Calculated properties

Calculations on In3GaAl2N6 (P3m1) with PET-OMat-S (machine-learned potential) yield a bulk modulus of 144 GPa.
With MACE-MPA-0 (machine-learned potential), we obtain for L12 TiPt3 (Pm-3m) a bulk modulus of 251 GPa.
With MACE-MPA-0 (machine-learned potential), we obtain for Li9Si4 (P63/mmc) a bulk modulus of 40 GPa.
With PET-MAD-S 1.6 (machine-learned potential), we obtain for SnSi2 (Cm) (same cell size and shape as GeSi2) a bulk modulus of 132 GPa.
With PET-MAD-S 1.6 (machine-learned potential), we obtain for Cu2NF (P-4m2) a bulk modulus of 114 GPa.
Calculations on B1 ZrC with GGA-PBE yield a bulk modulus of 225 GPa. As measured, ZrC (Fm-3m) has a bulk modulus of 223 GPa (cubic, 293 K, polycrystal average from single-crystal data).
Calculations on Ti5WC3 (Cm) with PET-MAD-S 1.6 (machine-learned potential) yield a bulk modulus of 169 GPa.
With SevenNet-0 (machine-learned potential), we obtain for ordered Ga1.5Al0.5Se3 (Cm) (remark: doubtful: it relaxed to a cell whose proportions differ from the given one's by over 8%) a bulk modulus of 17 GPa.
With AM05, we obtain for zinc-blende CdO a bulk modulus of 100 GPa. When CdO (Fm-3m) is measured, the bulk modulus is 150 GPa (powder, high-pressure X-ray diffraction).
With PET-OMat-S (machine-learned potential), we obtain for ordered Na0.5Li0.5BaAs (P-62m) a bulk modulus of 30 GPa.
Calculations on ZrGeSi4N8 (I-4) with GFN1-xTB (tight binding) yield a bulk modulus of 178 GPa.
Calculations on In2GaSb2As (Imm2) with r²SCAN yield a bulk modulus of 50 GPa.
Calculations on ordered Ta0.4Nb0.6N (R-3m) with PET-MAD-S 1.6 (machine-learned potential) yield a bulk modulus of 246 GPa.
Calculations on Ge2Si (P3m1) with PET-OMat-S (machine-learned potential) yield a bulk modulus of 67 GPa.
Calculations on NaMgSb (P4/nmm) with DFT-LDA yield a bulk modulus of 31 GPa.
With GGA-PBE, we obtain for LaN (Fm-3m) (on the lattice of PrN) a bulk modulus of 193 GPa. As measured, LaN (rocksalt (B1), Fm-3m) has a bulk modulus of 135 GPa (powder, 300 K, high-pressure XRD).